Calculated properties

Task: estimate the DFT-PBE result for an AlCu(10-10) slab (R-3m) (film thickness 6.4 Å).
Answer: surface energy 0.97 J/m2

Q: What does r2SCAN+D3(BJ) give for a two-dimensional (2D) nanosheet of indium monotelluride (P-6m2) (3-layer slab)?
A: The cleavage energy is 0.24 J/m2.

Task: estimate the DFT-PBEsol result for a Cu2Sb-type manganese aluminum germanide(100) slab (P4/nmm) (film thickness 5.8 Å).
Answer: net moment 0.77 μB/atom

Q: What does DFT-PBEsol give for a hafnium-for-zirconium substitution in a sheet of TiZrNTe2 (1 in every 7 substituted)?
A: The density of states within about 0.4 eV of the Fermi level is 0.450 states/eV per atom.

Q: What does SevenNet-l3i5 (machine-learned potential) give for NbVC (P3m1)?
A: The shear modulus (Hill average) is 69.48 GPa, the Young's modulus (Hill average) is 187.9 GPa, the elastic constant C11 is 295.0 GPa, the elastic constant C12 is 145.5 GPa, the elastic constant C13 is 172.3 GPa and the elastic constant C33 is 353.0 GPa.

Task: estimate the DFT-PBEsol result for a neutral missing nitrogen atom in WC-type niobium nitride (P-6m2) (N-rich limit, 36-atom supercell).
Answer: defect formation energy 4.78 eV

Task: estimate the DFT-PBEsol result for the (001) surface of tetragonal scheelite BiVO4 (I41/a) (8.7 Å film).
Answer: electron affinity 5.18 eV

Q: What does DFT-PBE give for C substituting for N in wurtzite AlN (P63mc) (1 in 18)?
A: The net spin moment of the cell is 1 μB and the largest spin moment on one atom is 0.175 μB.

Q: What does DFT-r2SCAN give for a neutral B vacancy in a sheet of BAs (32-atom cell)?
A: The height between the outermost atoms is 0.000 Å, the mean outward shift of the defect site's first shell of neighbours is -0.096 Å and the largest shift of a host atom is 0.096 Å.

Task: estimate the revTPSS result for a neutral missing aluminum atom (site 1 of 4) in InAl4P3As2 (R3m) (pure-element reservoirs, 40-atom supercell) (remark: doubtful: it includes the strain energy of another functional's geometry).
Answer: defect formation energy 3.88 eV

Task: estimate the r2SCAN+D3(BJ) result for a phosphorus-for-tellurium substitution (next to 3 Ta) in TaWSe2Te2 (P3m1) (1 in every 8 substituted).
Answer: lattice constant a 3.475 Å, lattice constant c 13.46 Å, mean distance from the doped site to its 3 nearest neighbours 2.436 Å and change in volume per atom -1.547 %

Q: What does DFT-PBE give for TaReSi4 (C2/m)?
A: The lowest optical phonon at the zone centre (negative if imaginary) is 127.3 cm⁻¹.

Task: estimate the LAK result for Sc2InGaN4 (I4/mmm) (remark: doubtful: it includes the strain energy of another functional's geometry).
Answer: energy of mixing from ScInN2 and ScGaN2 in the P4/mmm structure 2.436 meV/atom

Task: estimate the DFT-r2SCAN result for Sr2Pd2In (C2/c).
Answer: density of states within about 0.4 eV of the Fermi level 0.435 states/eV per atom

Task: estimate the rev-vdW-DF2 result for a two-dimensional (2D) nanosheet of CoBi2Se4 (R-3m) (1 monolayer).
Answer: mean distance to the nearest neighbour 2.701 Å, height between the outermost atoms 9.886 Å and lattice constant a 3.935 Å

Task: estimate the HSE06@PBE result for a sodium hexafluorobismuthate(001) slab (Fm-3m) (film thickness 13.0 Å).
Answer: computed smallest direct gap 5.256 eV

Task: estimate the DFT (LDA) result for a two-dimensional (2D) nanosheet of NbWS4 (Cm) (1 monolayer).
Answer: density of states within about 0.2 eV of the Fermi level 0.445 states/eV per atom

Q: What does DFT-PBEsol give for a neutral missing titanium atom in TiNbCN (P4/mmm) (32-atom host supercell)?
A: The density of states within about 0.4 eV of the Fermi level is 0.374 states/eV per atom.

Task: estimate the SevenNet-0 (machine-learned potential) result for the (11-20) surface of HfZrTiN3 (P3m1) (6.3 Å film).
Answer: surface energy 2.16 J/m2

Task: estimate the PBEsol+D3(BJ) result for an ordered Cd0.5Zn0.5S(11-20) slab (P3m1) (film thickness 7.9 Å).
Answer: electron affinity 3.85 eV

In experiments on Sr2CuWO6 (I4/m), the volume is 12.40 Å³/atom (diffraction).
Q: What does DFT-PBE give for double perovskite strontium copper tungstate?
A: The volume is 12.9 Å³/atom.

Task: estimate the LAK result for W3MoGeSi7 (Pm).
Answer: density of states within about 0.4 eV of the Fermi level 0.097 states/eV per atom

Q: What does PBE+D2 give for a two-dimensional (2D) nanosheet of MoSeTe (P-3m1) (1 monolayer)?
A: The cleavage energy is 0.46 J/m2.

Q: What does DFT-PBEsol give for gallium(III) telluride (R-3m)?
A: The density of states within about 0.2 eV of the Fermi level is 0.343 states/eV per atom.

Q: What does r2SCAN+D3(BJ) give for the (100) surface of SrBiO2I (Cmcm) (8.8 Å film)?
A: The electron affinity is 4.38 eV.

Task: estimate the DFT-PBEsol result for Ag2PbSiS4 (Aem2).
Answer: density 5.321 g/cm³, mean distance to the nearest neighbour 2.302 Å, lattice constant a 6.970 Å, lattice constant b 7.224 Å, lattice constant c 14.36 Å and mean distance from Si to its 4 nearest neighbours 2.161 Å

Task: estimate the HSE03 result for an Al3PAs2(11-20) slab (P3m1) (film thickness 5.9 Å).
Answer: ionization energy 5.77 eV

Q: What does PBEsol+D3(BJ) give for GePbN2O (Cm) (remark: doubtful: it relaxed to a cell whose proportions differ from the given one's by over 8%)?
A: The energy of formation is -0.04 eV/atom.

Q: What does PBE+D3(BJ) give for a two-dimensional (2D) nanosheet of MoSSe (P-3m1) (3-layer slab) (remark: doubtful)?
A: The ionization energy is 4.57 eV.

Task: estimate the DFT-PBEsol result for a half-Heusler ScPdSb(110) slab (film thickness 4.4 Å).
Answer: ionization energy 4.04 eV

Q: What does DFT-PBEsol give for SnSiGe2O8 (Pmmm)?
A: The mean distance from Ge to its 6 nearest neighbours is 1.910 Å.

Q: What does DFT-PBEsol give for a two-dimensional (2D) nanosheet of bismuth(III) sulfide?
A: The electron affinity is 4.46 eV.